Calculations on GeSSe (space group P3m1) (uniaxial strain ε = -1.5% along [0001]) with PBE+D3(BJ) yield an atomic volume of 21 Å3/atom.

Calculations on LaCu₂Si₂ (space group I4/mmm) with GGA-PBEsol yield an atomic volume of 17 Å3/atom.

Calculations on NiAs-type NiSe with DFT-LDA yield an atomic volume of 14 Å3/atom. When it is measured, the volume is 15.51 Å³/atom (diffraction).

Calculations on WTa₂Pt (space group P4/mmm) with EAM (force field) (remark: doubtful: it relaxed to a cell whose proportions differ from the given one's by over 8%) yield an atomic volume of 17 Å3/atom.

With PBE+U, we obtain for 3R-CuAlO₂ an atomic volume of 10 Å3/atom. Experimentally, it has a volume of 10.04 Å³/atom (diffraction).

With LAK, we obtain for Ru₂Al₃ (space group I4/mmm) an atomic volume of 14 Å3/atom.

Calculations on CV₂ (space group P3̄m1) with GGA-PBE yield an atomic volume of 11 Å3/atom. Experimentally, CV2 (Pbcn) has a volume of 10.99 Å³/atom (diffraction).

Calculations on ordered Ge₀.₂₅Si₀.₇₅ (space group P3m1) (+1.6% isotropic strain within the (0001) plane) with GGA-PBEsol yield an atomic volume of 21 Å3/atom.

Calculations on NaCl-type LaSe with GGA-PBE yield an atomic volume of 29 Å3/atom. When LaSe (Fm-3m) is measured, the volume is 27.82 Å³/atom (diffraction).

With PET-OMat-S (machine-learned potential), we obtain for RuIrCuAl (space group P4mm) an atomic volume of 13 Å3/atom.

With GGA-PBEsol, we obtain for NbPt (space group P6₃/mmc) an atomic volume of 19 Å3/atom.

With DFT-LDA, we obtain for half-Heusler MgNiSb an atomic volume of 17 Å3/atom.

Calculations on B₂NP (space group I4̄2d) with SevenNet-0 (machine-learned potential) yield an atomic volume of 8 Å3/atom.

With GGA-PBEsol, we obtain for cubic BAs (space group F-43m) (+1.2% biaxial strain in the (111) plane) an atomic volume of 14 Å3/atom. As measured, unstrained BAs (F-43m) has a volume of 13.63 Å³/atom (diffraction).

Calculations on Hg₂ZnSe₃ (space group P3m1) with GGA-PBEsol yield an atomic volume of 27 Å3/atom.

Calculations on TaP (space group P6̄m2) with vdW-DF-C09 yield an atomic volume of 16 Å3/atom.

With GGA-PBEsol, we obtain for NaSbF6 (space group Fm-3m) (+1.5% uniaxial strain along [111]) an atomic volume of 18 Å3/atom. As measured, unstrained NaSbF6 (Fm-3m) has a volume of 17.13 Å³/atom (diffraction).

Calculations on Ca₃NSb (space group Pm3̄m) with GGA-PBEsol yield an atomic volume of 22 Å3/atom. Measurements on it find a volume of 22.87 Å³/atom (diffraction).

Calculations on ScAlNAs (space group P3m1) with MACE-MPA-0 (machine-learned potential) yield an atomic volume of 18 Å3/atom.

Calculations on zinc-blende GaAs (space group F4̄3m) (+1.5% isotropic strain within the (001) plane) with GGA-PBEsol yield an atomic volume of 23 Å3/atom. When unstrained GaAs (F-43m) is measured, the volume is 22.59 Å³/atom (diffraction).

Calculations on Nb2C (space group P-3m1) with BLYP yield an atomic volume of 15 Å3/atom.

Calculations on Ruddlesden-Popper Sr₂TiO₄ (space group I4/mmm) (uniaxial strain ε = -0.5% along [001]) with GGA-PBEsol yield an atomic volume of 13 Å3/atom. In the lab, unstrained Sr2TiO4 (I4/mmm) shows a volume of 13.58 Å³/atom (diffraction).

With GGA-PBE, we obtain for rock-salt TiC (space group Fm3̄m) (uniaxial strain ε = -0.5% along [111]) an atomic volume of 10 Å3/atom. Measurements on unstrained TiC (Fm-3m) find a volume of 10.13 Å³/atom (diffraction).

Calculations on hcp Mg with GGA-PBEsol yield an atomic volume of 22 Å3/atom. In the lab, Mg (P63/mmc) shows a volume of 23.79 Å³/atom (diffraction).

With PET-OMat-S (machine-learned potential), we obtain for C15 SrPd₂ an atomic volume of 21 Å3/atom. Measurements on it find a volume of 19.77 Å³/atom (diffraction).

With SevenNet-l3i5 (machine-learned potential), we obtain for HfWC₂ (space group P3̄m1) an atomic volume of 12 Å3/atom.

With PET-OMAD-S (machine-learned potential), we obtain for Heusler TiNi₂Ga an atomic volume of 12 Å3/atom. When it is measured, the volume is 12.71 Å³/atom (diffraction).

With PET-OMat-S (machine-learned potential), we obtain for TaTiAl₂ (space group P4/mmm) (periodic 2/2 multilayer) an atomic volume of 17 Å3/atom.

Calculations on SrCu₂P₂ (space group I4/mmm) with MACE-MPA-0 (machine-learned potential) yield an atomic volume of 17 Å3/atom.

Calculations on rock-salt TaC with SCAN yield an atomic volume of 11 Å3/atom. Experiment gives it a volume of 11.04 Å³/atom (diffraction).

With PET-OMAD-S (machine-learned potential), we obtain for hexagonal delafossite CuScO₂ an atomic volume of 13 Å3/atom. In the lab, it shows a volume of 12.78 Å³/atom (200 K, diffraction).

Calculations on ZnLa (space group Pm-3m) with MACE-MPA-0 (machine-learned potential) yield an atomic volume of 27 Å3/atom. Measurements on it find a volume of 26.37 Å³/atom (diffraction).